Calculated properties

HSE06 predicts that orthorhombic NiPt2TiZr2Ge3 (Imm2) has a calculated E_gap of 0.95 eV.

r²SCAN+rVV10 gives monoclinic copper zinc germanide Cu6Zn5Ge (P2/m) a density of electronic states g(E) within roughly 0.4 eV on either side of the Fermi level of 0.223 states/eV per atom.

r2SCAN gives the (110) surface of tetragonal Nb-Cr-Fe compound Nb5Cr4Fe (P4/mmm) (6.5 Å slab) an electron work function of 4.49 eV.

rVV10 gives monoclinic manganese platinum selenide MnPt2Se6 (C2/m) a calculated E_gap of 0.00 eV.

HSE06 gives neutral O at an interstitial site (O_i) in monoclinic yttrium copper arsenide YCuAs2 (C2/m) (32-atom cell, μ_i = μ_i(pure element)) (remark: doubtful: it includes the strain energy of another functional's geometry) a formation energy of -1.85 eV.

rVV10 predicts that a P-on-Se substitution (PSe) (site 3 of 8) in trigonal zirconium tin platinum selenide Zr2SnPtSe8 (P3m1) (1/32 substitution) has a ΔE_sub of 1.51 eV.

HSE12 predicts that the (11-20) surface of rhombohedral Ti-Pd-Al compound TiPd4Al3 (R-3m) (8.7 Å slab) has a calculated E_gap of 0.00 eV.

In the lab, MgK2C2O6 (R-3m) shows a = 5.154, c = 17.288 Å (single crystal, synchrotron single-crystal XRD). r2SCAN gives rhombohedral MgK2C2O6 (R-3m) a lattice parameter along the a axis of 5.154 Å and a c lattice constant of 17.18 Å.

v2-sregTM predicts that the (010) surface of orthorhombic Sr-Pd-Al compound SrPd2Al (Pmmn) (13.7 Å slab) has an electron work function of 3.68 eV.

OFR2 predicts that orthorhombic ordered Mg2.5Zn0.5Ag (Pbam) has a density of electronic states g(E) within roughly 0.4 eV on either side of the Fermi level of 0.298 states/eV per atom.

r²SCAN+D3(BJ) predicts that monoclinic magnesium tin oxide MgSn3O4 (C2/m) (remark: doubtful) has a CBM effective mass of 0.68 m₀.

HSE06 predicts that the (001) surface of Sc5S2 (C2/c) (9.3 Å film) has a density of electronic states g(E) within roughly 0.2 eV on either side of the Fermi level of 0.835 states/eV per atom.